Simulation summary

formula & space group & system & method & remark & calculated energy gap [eV] & measured \\
\hline
orthorhombic Ti$_{3}$TaC$_{4}$ & Cmmm, no. 65 & - & r2SCAN & - & 0.00 & - \\
Cu$_{2}$ZnSi$_{0.333}$Ge$_{0.667}$Te$_{4}$ & I-42m, no. 121 & random solid solution & HSE06 & - & 0.56 & - \\
rhombohedral Ba$_{3}$Y$_{4}$O$_{9}$ & R32, no. 155 & - & r2SCAN & - & 3.88 & Ba3Y4O9 (R3): band gap 5.59 eV (powder, diffuse reflectance) \\
Sb1.75Bi0.25Se3 & Pnma & random alloy & HSE06 & - & 1.45 & - \\
CuRh$_{0.767}$Ga$_{0.233}$O$_{2}$ & R-3m, no. 166 & random solid solution & HSE06 & - & 2.56 & - \\
LaSc$_{0.125}$V$_{0.875}$O$_{3}$ & P2$_{1}$/c, no. 14 & random solid solution & HSE06 & - & 2.68 & - \\
Gd$_{0.25}$Lu$_{0.75}$TaO$_{4}$ & P2/c, no. 13 & random solid solution & HSE06 & - & 5.74 & - \\
SrMo$_{0.9}$W$_{0.1}$O$_{4}$ & I4$_{1}$/a, no. 88 & random solid solution & HSE06 & - & 5.27 & - \\
Mg$_{0.629}$Cd$_{0.371}$Te & F-43m, no. 216 & random solid solution & HSE06 & - & 2.60 & - \\
Hg0.633Ti0.367Se & P1 & random alloy & HSE06 & The cell didn't keep the structure that is given, since its atoms moved up to 3.6 Å from their sites and it was strained by 6%, so its values are those of a distorted form & 0.72 & - \\
RhTeAt & C2/m & - & r²SCAN+rVV10 & - & 0.21 & - \\
monoclinic digallium pentatelluride & Cc, no. 9 & - & r²SCAN+rVV10 & - & 0.94 & Ga2Te5 (I4/m): smallest direct gap 1.36 eV (film, optical absorption corrected for scattering) \\
monoclinic barium disilicate & - & - & r2SCAN & - & 5.47 & - \\
orthorhombic Sr$_{3}$Pt$_{2}$In$_{2}$ & Pbcm, no. 57 & - & r2SCAN & - & 0.00 & - \\
orthorhombic GdLuO$_{3}$ & Pnma, no. 62 & - & r2SCAN & - & 4.31 & - \\
GdV0.625Ti0.375O3 & Pnma & random alloy & HSE06 & - & 1.02 & - \\
La1.5Lu0.5O3 & Ia-3 & random alloy & HSE06 & - & 4.84 & - \\
CuGa$_{0.375}$Al$_{0.625}$Se$_{2}$ & I-42d, no. 122 & random solid solution & HSE06 & - & 1.86 & - \\
Sr$_{0.892}$Ca$_{0.108}$O & Fm-3m, no. 225 & random solid solution & HSE06 & - & 4.83 & - \\
Sr$_{3}$V$_{1.5}$Ti$_{0.5}$O$_{7}$ & I4/mmm, no. 139 & random solid solution & HSE06 & - & 2.30 & - \\
CaGa$_{3.6}$Al$_{0.4}$O$_{7}$ & C2/c, no. 15 & random solid solution & HSE06 & - & 4.59 & - \\
Sc$_{2}$Te$_{1.125}$S$_{1.875}$ & Fddd, no. 70 & random solid solution & HSE06 & - & 1.11 & - \\
Zn$_{2}$MoO$_{4}$(Se$_{0.5}$Te$_{0.5}$O$_{3}$) & P2$_{1}$, no. 4 & random solid solution & HSE06 & - & 4.99 & - \\
CaLu1.25Al0.75O4 & Pnma & random alloy & HSE06 & - & 5.50 & - \\